DFT results

SiGe5N8 (Pm)
functional: HSE
computed band gap: 3.66 eV

ordered SnS₀.₇₅Se₀.₂₅ (Imm2, No. 44)
functional: DFT-LDA
computed band gap: 0.19 eV
experiment: SnS0.75Se0.25 (alloy, orthorhombic, Pnma): smallest direct gap 1.2 eV (film, UV-Vis transmission)

Al₂NP (P3m1, No. 156)
functional: AM05
computed band gap: 0.00 eV

La₂O₂Se (P-3m1, No. 164)
functional: AM05
computed band gap: 2.43 eV

AgLi₂H₃ (C2/m, No. 12)
functional: HSE06@PBE
computed band gap: 1.79 eV

W3MoS8 (Pmm2), -0.5% biaxial strain in the (010) plane
functional: HSE06@PBE
computed band gap: 1.32 eV
experiment: Mo0.25W0.75S2 (alloy, P63/mmc): optical gap 1.9 eV (1 layer, reflectance contrast at room temperature)

AlPS₄ (I222, No. 23)
functional: GGA-PBEsol
computed band gap: 2.35 eV

PtCo₂Si₆ (P-3m1, No. 164)
functional: r²SCAN
computed band gap: 0.00 eV

Sr3ZrHf2O9 (P4/mmm)
functional: PBE0@PBE
computed band gap: 6.16 eV

Hf2ZrSiO8 (Amm2)
functional: mBJ
computed band gap: 4.70 eV

NbTaK₂O₆ (P4/mmm, No. 123), strained +1.8% in shear between [001] and [100]
functional: PBEsol0
computed band gap: 3.57 eV
experiment: unstrained KTa0.5Nb0.5O3 (alloy): band gap 3.6 eV

AlPdTiAs (Pmn2₁, No. 31), +1.6% uniaxial strain parallel to [010]
functional: DFT-LDA
computed band gap: 0.00 eV

MgCd₂S₃ (P3m1, No. 156)
functional: GW (G0W0@LDA)
computed band gap: 2.73 eV

HfSnS4 (Pc)
functional: SCAN
computed band gap: 0.57 eV

PbTiBa₂O₆ (Amm2, No. 38)
functional: DFT-LDA
computed band gap: 0.64 eV

Al₄SiO₈ (C2/m, No. 12), at p = 1.5 GPa
functional: rev-vdW-DF2
computed band gap: 4.76 eV
experiment: Al4SiO8 (mullite, Pbam) at ambient pressure: band gap 7.7 eV (single crystal, electron energy loss)